{"compound": "Ag2NaTa3O9", "space_group": "P-3m1", "method": "r2SCAN meta-GGA", "lowest ω_opt(Γ) (< 0 if imaginary) [cm^-1]": -54.17, "average high-frequency dielectric constant": 5.387, "zero-frequency electronic refractive index (directional average)": 2.321, "linear birefringence (e-ray index minus o-ray index)": -0.009}
{"compound": "HfNbSn", "space_group": "Fmm2, orthorhombic", "method": "r2SCAN meta-GGA", "theoretical band gap [eV]": 0.00}
{"compound": "LaPO₄", "space_group": "I4₁/a, tetragonal", "method": "r²SCAN+D3(BJ)-ATM", "ε(0)": 15.6, "experiment": "LaPO4 (P21/c): static permittivity 10.4 (polycrystal, microwave resonance)"}
{"compound": "Zr₄CN", "space_group": "Cmmm, orthorhombic", "system": "biaxial ε_∥ = +2%, (010) plane", "method": "GGA-PBEsol", "remark": "without LO-TO splitting", "highest optical phonon frequency at Γ [cm^-1]": 589}